First-principles data

formula	symmetry	system	method	remark	result	experiment
potassium iridium telluride KIrTe2	P63/mmc, No. 194	-	DFT (r2SCAN)	without LO-TO splitting	highest Γ-point phonon frequency 178 cm-1	-
aluminum indium gallium arsenide Al2InGa2As5	Cm, No. 8	-	hybrid DFT (HSE06)	-	lattice constant a 21.19 Å; unit cell dimension b 4.074 Å; length of lattice vector c 5.765 Å; mass density 4.735 g/cc; mean nearest-neighbor separation 2.474 Å; ∠(a, c) of the conventional cell 105.8 °	-
BrO2PbSb	I4mm, No. 107	-	DFT (r2SCAN)	without LO-TO splitting	highest Γ-point phonon frequency 429 cm-1	-
barium strontium zinc silicide BaSrZn2Si2	P-3m1, No. 164	-	PET-OMat-S (machine-learned potential)	-	Voigt–Reuss–Hill shear modulus 33.93 GPa; E_Hill 81.42 GPa; c11 103.3 GPa; c12 17.56 GPa; c13 24.90 GPa; c33 69.74 GPa	-
strontium aluminum oxide Sr3AlO	Pm-3m, No. 221	-	DFT (r2SCAN)	-	volume per atom 27.6 Å3/atom	-
potassium scandium thallium iodide K2ScTlI6	R3, No. 146	-	DFT (PBEsol)	-	electron effective mass 1.03 m0	-
indium gallium telluride InGaTe2	P3m1, No. 156	+2.4% biaxial strain in the (0001) plane	HSE06+D3(BJ)	-	volume per atom 32.1 Å3/atom	-
tungsten mononitride	Pm-3m, No. 221	+2% biaxial strain in the (001) plane	OFR2	-	average DOS within approximately ±0.2 eV of the Fermi level 0.297 states/eV per atom; E(ε) − E(0) 24.03 meV per atom; mean in-plane normal stress in the tension-positive convention 16.36 GPa	-
cesium rubidium telluride Cs3RbTe2	P-4m2, No. 115	-	DFT (PBEsol)	-	volume per atom 55.2 Å3/atom	-
Co-Cu-Sn compound CoCu4Sn	F-43m, No. 216	-	DFT (PBEsol)	not the ground state	lowest optical phonon frequency at Γ (imaginary shown as negative) 34.12 cm-1	-
BaIn2SeTe3	C2, No. 5	-	hybrid DFT (HSE06)	-	avg. distance from Te to its 2 NNs 2.806 Å; avg. distance from Se to its 2 NNs 2.621 Å	-
Zr-Ti-Zn compound Zr2TiZn	P42/mmc, No. 131	-	DFT (r2SCAN)	-	mass density 6.403 g/cc; mean nearest-neighbor separation 2.728 Å; lattice constant a 5.371 Å; length of lattice vector c 5.317 Å; average of the 12 shortest interatomic distances from the Zn site 2.992 Å	-
Sc-Pt-Cu-Al compound Sc2PtCuAl4	Amm2, No. 38	-	DFT (r2SCAN)	-	formation energy -0.79 eV/atom	-
CaB2SiS6	P1	-	vdW-DF3-opt1	-	formation energy -0.96 eV/atom	-
AlIn3P4	P-43m	-	WC	-	calculated energy gap 1.09 eV	AlIn3P4 (alloy, P63mc): band gap 2.05 eV (nanostructure, 300 K, cathodoluminescence)
magnesium cadmium selenide MgCdSe2	P-4m2, No. 115	-	DFT (r2SCAN)	-	volume per atom 27.5 Å3/atom	-
V2MoRu	P4/mmm	-	MS-B86bl	doubtful: it includes the strain energy of another functional's geometry	formation energy -0.32 eV/atom	-
aluminum indium telluride AlInTe2	I222, No. 23	-	HISS	-	electron effective mass 0.55 m0	-
Rh-Au compound Rh5Au	P4/mmm, No. 123	on the lattice of Pt5Au	DFT (PBEsol)	without LO-TO splitting	highest Γ-point phonon frequency 201 cm-1	-
GeLi2S4Sn	I-42m, No. 121	-	DFT (PBEsol)	-	calculated direct band gap 1.765 eV	-
potassium platinum phosphide K2PtP2	Cmcm, No. 63	-	hybrid DFT (HSE06)	-	calculated energy gap 1.54 eV	-
potassium silver fluoride KAgF6	R-3m, No. 166	at 6 GPa	DFT (r2SCAN)	without LO-TO splitting	highest Γ-point phonon frequency 654 cm-1	-
Pd-Pt-Ag compound Pd3Pt3Ag2	P2/m, No. 10	-	PET-OMAD-S (machine-learned potential)	-	polycrystalline transverse sound velocity 1.926 km/s; Debye temperature derived from elastic moduli 261.4 K	-
lead diselenide	Fd-3m, No. 227	-	DFT (PBEsol)	-	average DOS within approximately ±0.4 eV of the Fermi level 0.735 states/eV per atom; ω_max(Γ) of the simulation cell 140.9 cm-1	-